First-principles data

At the DFT (PBEsol) level, δ-WN (space group P-6m2) (remark: without LO-TO splitting) shows an ω$_{max}$(Γ) of 483 1/cm. At the rev-vdW-DF2 level, Al2 C1 P1 Tl1 (space group P4mm, tetragonal) (remark: without LO-TO splitting) shows an ω$_{max}$(Γ) of 609 1/cm. According to MACE-MPA-0 (machine-learned potential), Al1 As5 In4 (space group R3m, rhombohedral) (remark: without LO-TO splitting) has an ω$_{max}$(Γ) of 328 1/cm. According to MACE-MPA-0 (machine-learned potential), Ge1 O6 Ti1 Zn2 (space group R3, rhombohedral) (remark: without LO-TO splitting) has an ω$_{max}$(Γ) of 717 1/cm. At the DFT (PBE) level, Rb2AuInBr6 (space group Fm-3m) (remark: without LO-TO splitting) shows an ω$_{max}$(Γ) of 150 1/cm. According to MACE-MPA-0 (machine-learned potential), Mg2HgIn2Ga (space group Pm) (remark: without LO-TO splitting) has an ω$_{max}$(Γ) of 198 1/cm. According to DFT (PBEsol), Ru3Sb (space group Pm-3m) (remark: without LO-TO splitting) has an ω$_{max}$(Γ) of 213 1/cm. At the DFT (PBE) level, Al1 As3 In3 P1 (space group Pm, monoclinic) (remark: without LO-TO splitting) shows an ω$_{max}$(Γ) of 383 1/cm. According to r2SCAN meta-GGA, alpha-NiS (space group P63/mmc) (+3.6% shear strain between [11-20] and [1-100]) (remark: without LO-TO splitting) has an ω$_{max}$(Γ) of 297 1/cm. In experiments on unstrained NiS (R3m), the highest zone-centre phonon is 370 cm⁻¹ (Raman). According to DFT (PBEsol), GeSi3 (space group P3m1) (-2.4% biaxial strain in the (0001) plane) (remark: without LO-TO splitting) has an ω$_{max}$(Γ) of 515 1/cm. Experimentally, Si0.75Ge0.25 (diamond-type random alloy, Fd-3m) has a highest zone-centre phonon of 502 cm⁻¹ (film, 300 K, Raman scattering). According to MACE-MPA-0 (machine-learned potential), TiBiFe2O6 (space group R3) (remark: without LO-TO splitting) has an ω$_{max}$(Γ) of 609 1/cm. According to DFT (PBE), CsCl-type RuSi (space group Pm-3m) (-2% uniaxial strain along [110]) (remark: without LO-TO splitting) has an ω$_{max}$(Γ) of 264 1/cm. According to GFN1-xTB (tight binding), As2 B3 P1 (space group Imm2, orthorhombic) (remark: without LO-TO splitting) has an ω$_{max}$(Γ) of 737 1/cm. At the optB88-vdW level, 2H-WSe2 (space group P63/mmc) (remark: without LO-TO splitting) shows an ω$_{max}$(Γ) of 296 1/cm. Experimentally, WSe2 (P63/mmc) has a highest zone-centre phonon of 310 cm⁻¹ (resonant Raman scattering). At the DFT (PBE) level, GeSiO4 (space group Cmmm) (at 6 GPa) (remark: without LO-TO splitting) shows an ω$_{max}$(Γ) of 876 1/cm. At the DFT (PBEsol) level, double perovskite Ba2YBiO6 (space group Fm-3m) (remark: without LO-TO splitting) shows an ω$_{max}$(Γ) of 713 1/cm.